Computed values

Crystal & Space group & System & expt. & Functional & Remark & Result \\
\hline
Br1 Cl5 Na6 & Cmmm & - & - & SevenNet-l3i5 (machine-learned potential) & - & formation energy -1.81 eV/atom \\
Na2 O9 V4 & C2/m & - & - & PBE+U & - & lattice constant a 16.99 Å; lattice constant b 3.826 Å; lattice constant c 11.93 Å; β of the conventional cell 106.0 ° \\
Ru3Ni & Pmmm & - & - & LAK & - & density of states within about 0.2 eV of the Fermi level 1.135 states/eV per atom; mean Fermi velocity 4.016 10⁵ m/s \\
Mg1 O6 Re1 Sr2 & Fm-3m & at 20 GPa & - & GGA-PBE & - & lattice constant a 7.668 Å; density 7.096 g/cm³; mean distance to the nearest neighbour 2.062 Å; shortest distance from Re to its first shell of neighbours 1.895 Å; longest distance from Re to its first shell of neighbours 1.895 Å; change in volume -11.02 % \\
wurtzite SiC & - & started as wurtzite & band gap = 3.2 eV (2H) & revPBE+D3(BJ) & - & computed band gap 2.37 eV \\
Ag1 Cu7 O4 & C2/m & +1.5% biaxial strain in the (001) plane & - & GGA-PBEsol & - & hole mass (harmonic mean over directions) 0.713 m_e; energy relative to the unstrained cell 0.736 meV/atom; mean in-plane stress, positive in tension 0.635 GPa \\
Hf1 O8 Zr3 & Amm2 & +1% uniaxial strain along [100] & - & r²SCAN & - & computed smallest direct gap 4.738 eV \\
BaRu2 & P6/mmm & - & - & GGA-PBEsol & - & formation energy 0.52 eV/atom \\
La2Ir2Ga3Sb3 & Cm & - & - & PET-MAD-S 1.6 (machine-learned potential) & - & volume 22.8 Å³/atom \\
C1 In1 Sc1 Ti1 & P-6m2 & - & - & GGA-PBE & - & volume 16.7 Å³/atom \\
tetragonal HfO2 & - & - & HfO2 (phase not stated): static permittivity = 25 (gate dielectric) & GGA-PBEsol & - & static dielectric constant 61.4 \\
Pt1 S8 Sn2 V1 & - & nanosheet, +1.6% biaxial strain in its plane & - & DFT-LDA & - & work function 6.12 eV \\
Au1 In1 O1 & P4/mmm & - & - & GGA-PBEsol & - & density 10.61 g/cm³ \\
Mg3 O8 Zn5 & P3m1 & +1% uniaxial strain along [1-100] & - & SevenNet-0 (machine-learned potential) & - & energy relative to the unstrained cell 0.441 meV/atom; uniaxial stress, positive in tension 1.156 GPa \\
Ge1 Ni1 Si1 V1 & Pmn21 & - & - & PET-OMat-S (machine-learned potential) & - & formation energy -0.17 eV/atom \\
Mn1 Rh2 Ti1 & Fm-3m & - & - & PET-OMat-S (machine-learned potential) & - & volume 14.5 Å³/atom \\
Au1 Ni2 Pt1 Si2 & P3m1 & -1.5% biaxial strain in the (0001) plane & - & DFT-LDA & - & density of states within about 0.2 eV of the Fermi level 0.390 states/eV per atom; energy relative to the unstrained cell 4.370 meV/atom; mean in-plane stress, positive in tension -3.274 GPa \\
Mg4 Sb1 Tl1 & R-3m & - & - & r²SCAN & - & density of states within about 0.2 eV of the Fermi level 0.190 states/eV per atom \\
Au1 Li2 & I4/mcm & - & - & PBE+D3(BJ) & - & density of states within about 0.2 eV of the Fermi level 0.292 states/eV per atom \\
Ge1 O8 Si3 & C2 & -2% biaxial strain in the (001) plane & - & GGA-PBEsol & - & longest distance from O to its first shell of neighbours 1.761 Å; strain normal to the (001) plane -0.019 % \\
Cd1 N2 Si1 & R3m & - & - & DFT-LDA & - & elastic constant C44 48.81 GPa \\
α-PbO2-type SnO2 & Pbcn & - & a = 4.714, b = 5.727, c = 5.214 Å (powder, X-ray diffraction, on the paper's own axes); SnO2 (tetragonal, P42/mnm): density = 7 g/cm³ & r²SCAN & - & lattice constant a 4.732 Å; lattice constant b 5.744 Å; lattice constant c 5.238 Å; density 7.031 g/cm³; mean distance to the nearest neighbour 2.035 Å; shortest distance from Sn to its first shell of neighbours 2.035 Å \\
Sc2AlN3 & Immm & -3% biaxial strain in the (001) plane & - & CHGNet 0.3.0+D3(BJ) (machine-learned potential) & - & lowest optical phonon at the zone centre (negative if imaginary) 209.8 cm⁻¹ \\
SrBiFeMnO6 & R3 & -4.5% uniaxial strain along [0001] & - & PBE+U & - & largest spin moment on one atom 4.162 μB \\
Ba1 O6 Pb1 Sn2 & P4/mmm & - & - & MACE-MPA-0 (machine-learned potential) & - & elastic constant C44 77.48 GPa; Poisson's ratio (Hill average) 0.258; longitudinal speed of sound in a polycrystal 5.554 km/s; transverse speed of sound in a polycrystal 3.171 km/s; elastic Debye temperature 431.9 K \\
Cd3 S2 Te1 & P3m1 & - & - & CHGNet 0.3.0 (machine-learned potential) & - & lowest optical phonon at the zone centre (negative if imaginary) 21.69 cm⁻¹ \\
Co1 Cu1 Fe2 & Pmmm & - & - & PET-OMat-S (machine-learned potential) & - & bulk modulus 146 GPa \\
Ge4 Hf1 O16 Si2 Sn1 & Cm & -2% biaxial strain in the (100) plane & - & r²SCAN & - & longest distance from Ge to its first shell of neighbours 1.926 Å; strain normal to the (100) plane 1.549 % \\
O4 Si1 Ti1 & F-43m & - & - & GGA-PBE & doubtful & hole mass (harmonic mean over directions) 1.660 m_e \\
PbSiPAs & R3m & - & - & DFT-LDA & - & electron effective mass 0.31 m_e \\
O5 Si1 W1 & I4mm & at 9 GPa & - & HSE & - & computed smallest direct gap 3.264 eV \\
FeAg & Cmmm & - & - & GGA-PBEsol & - & density 9.518 g/cm³; mean distance to the nearest neighbour 2.614 Å; lattice constant a 3.046 Å; lattice constant b 4.249 Å; lattice constant c 4.413 Å; mean distance from the Fe site to its 14 nearest neighbours 2.823 Å \\